Crystal & Space group & System & measured & Theory & Remark & Volume [Å³ per atom] \\
\hline
tetragonal N1 Ta1 & I4$_{1}$md, tetragonal & - & N1 Ta1 (P6/mmm): volume = 11.28 Å³/atom (diffraction) & DFT-PBE & - & 10.8 \\
Ga1 N1 & - & - & volume = 11.52 Å³/atom (diffraction) & vdW-DF-C09 & - & 11.6 \\
polarite (BiPd) & - & +1.5% strain applied along the [100] axis & unstrained BiPd (Cmc21): volume = 20.90 Å³/atom (diffraction) & SevenNet-0 (machine-learned potential) & - & 22.0 \\
greenockite (CdS) & - & - & volume = 25.12 Å³/atom (diffraction) & DFT (LDA) & - & 24.4 \\
rhombohedral Ag3 Cu3 Sn2 & R$\bar{3}$m, rhombohedral & - & - & DFT-PBE & - & 17.2 \\
cubic N3 P1 Y4 & Pm$\bar{3}$m, cubic & - & - & optB88-vdW & - & 16.9 \\
GdInO3 & C2/m & - & GdInO3 (P63cm): volume = 14.27 Å³/atom (273 K, diffraction) & SevenNet-l3i5 (machine-learned potential) & - & 14.9 \\
monoclinic In6 Sn1 & C2/m, monoclinic & -1.5% equibiaxial strain in (001) & - & MACE-MPA-0 (machine-learned potential) & doubtful: it relaxed to a cell whose proportions differ from the given one's by over 8% & 27.1 \\
NiMn & P4/mmm & - & volume = 11.89 Å³/atom (diffraction) & DFT-PBEsol & - & 11.0 \\
h-BN & P63/mmc & -0.8% uniaxial strain along [1-100] & unstrained BN (P63/mmc): volume = 9.04 Å³/atom (diffraction) & DFT (LDA) & - & 8.7 \\
B20 MnGe & - & - & - & DFT-PBEsol & - & 12.8 \\
monoclinic Ge1 O8 Si1 Sn2 & C2, monoclinic & -1.5% strain applied along the [100] axis & - & DFT-PBEsol & - & 15.6 \\
trigonal Ba1 O9 Sr2 Ti3 & P$\bar{3}$m1, trigonal & - & - & SevenNet-l3i5 (machine-learned potential) & - & 12.6 \\
triclinic Cu1 F12 Fe1 Rh2 & P$\bar{1}$, triclinic & - & - & PET-OMat-S (machine-learned potential) & - & 12.6 \\
trigonal Al1 Ga3 N8 Sc4 & P3m1, trigonal & - & - & PET-OMat-S (machine-learned potential) & - & 13.0 \\
cubic SrSnO3 & Pm-3m & - & SrSnO3 (Pnma): volume = 13.13 Å³/atom (diffraction) & DFT-PBE & - & 13.9 \\